crystal	space group	case	method	remark	result	measured
ordered HfS1.5Se0.5	P3m1	-	DFT (LDA)	-	theoretical band gap 0.31 eV	-
Ga4P2SbAs	Cm	+2.4% biaxial strain in the (001) plane, other dimensions held	GFN1-xTB (tight binding)	-	energy relative to the unstrained cell 11.83 meV/atom; mean in-plane stress, positive in tension 3.078 GPa	-
WMoSe3Te	-	2D sheet	DFT-PBEsol	-	theoretical smallest direct gap 1.357 eV	-
RbBaFeO3	Cmce	-	PBE+U	-	volume 19.1 Å³ per atom	-
silver orthovanadate	P-1	-	DFT-r2SCAN	-	longest distance from Ag to its first shell of neighbours 2.385 Å	-
CrSi2	P6422	at 4.5 GPa	TPSS	without LO-TO splitting	highest zone-center phonon 503 cm⁻¹	CrSi2 (P6222): highest zone-centre phonon 456 cm⁻¹ (the highest Raman-active mode, at 295 K, by Raman spectroscopy, on a single crystal)
KTiOSe	Pmm2	+1.5% biaxial strain in the (100) plane, other dimensions held	SCAN	-	magnetic moment 0.25 μB per atom	-
MnS	R-3m	+3.6% biaxial strain in the (0001) plane	DFT-PBEsol	-	theoretical band gap 0.65 eV	-
SrPbTiSnSe6	F-43m	-	vdW-DF-cx	doubtful: it includes the strain energy of another functional's geometry	formation energy -0.69 eV per atom	-
Ba3PbTa2O9	P-3m1	-	MACE-MPA-0 (machine-learned potential)	-	formation energy -2.85 eV per atom	-
Sr2Mn2ZnPb3	I4mm	-	SevenNet-0 (machine-learned potential)	-	bulk modulus 26 GPa	-
Hf4AlN3	P63/mmc	+1% biaxial strain in the (0001) plane	PET-MAD-S 1.6 (machine-learned potential)	-	volume 13.8 Å³ per atom	-
ZrMoCN	P-3m1	-	PET-MAD-S 1.6 (machine-learned potential)	-	bulk modulus 253 GPa	-
CoAuNi2Si4	Pm	-	DFT (LDA)	doubtful: it includes the strain energy of another functional's geometry	formation energy -0.45 eV per atom	-
CGe2Si2	R3m	at 1 GPa	rev-vdW-DF2	-	volume 17.2 Å³ per atom	-
zirconium(III) nitride	P63/mmc	+0.5% uniaxial strain along [0001]	rev-vdW-DF2	doubtful	mean Fermi velocity 4.666 10⁵ m/s	-